Calculated properties

Fe3Si (Pm-3n) by LDA -> net spin moment 1.5 μ_B/atom [experiment: Fe3Si (Fm-3m): saturation moment per atom 1.2 μB (saturation magnetization)]
cubic Ni3Mn (Pm-3m, #221) by LAK -> net spin moment 1.4 μ_B/atom [experiment: saturation moment per atom 1.02 μB (Cu3Au type (L1_2))]
orthorhombic NbFeLiO4 (Imma, #74), +2.4% uniaxial deformation along [100] by PBE -> net spin moment 0.6 μ_B/atom
orthorhombic FeCuGe2O6 (C222, #21) by r2SCAN -> net spin moment 0.5 μ_B/atom
Sr2GaMnO5F (Pmmm) by PBE (remark: not the ground state) -> net spin moment 0.3 μ_B/atom
CdCl2-type NiCl2 (R-3m) by LDA -> net spin moment 0.7 μ_B/atom
Mn4Al11 (P-1), +3.6% biaxial strain in the (100) plane, other dimensions held by PBE (remark: doubtful) -> net spin moment 0.2 μ_B/atom
LaFeS3 (R3m), at 4.5 GPa by BLYP -> net spin moment 0.0 μ_B/atom
orthorhombic CrCa2SbO5 (Ima2, #46) by PBE+U -> net spin moment 0.0 μ_B/atom
hexagonal InHgNi3 (P6_3/mmc, #194) by PBE -> net spin moment 0.0 μ_B/atom
monoclinic FeAgRb4F8 (C2/m, #12) by PBEsol (remark: not the ground state; doubtful: the k-mesh, or the interpolation on it, may be too coarse) -> net spin moment 0.3 μ_B/atom
L12 FePt3 (Pm-3m, #221) by PW91 (remark: not the ground state) -> net spin moment 1.1 μ_B/atom [experiment: FePt3 (disordered, Fm-3m): saturation moment per atom 1 μB (disordered by plastic deformation, 24.9 at.% Fe)]
L10 MnGa (P4/mmm) by PBE -> net spin moment 1.3 μ_B/atom
CdMnSSe (Cm) by PBEsol -> net spin moment 1.2 μ_B/atom
rhombohedral AgFe (R-3m, #166), (10-10) biaxial strain, ε∥ = +1.6%, ε⊥ = 0 by WC -> net spin moment 1.4 μ_B/atom
tetragonal Ni2Na4K2O5 (P4_2/mnm, #136) by r2SCAN -> net spin moment 0.0 μ_B/atom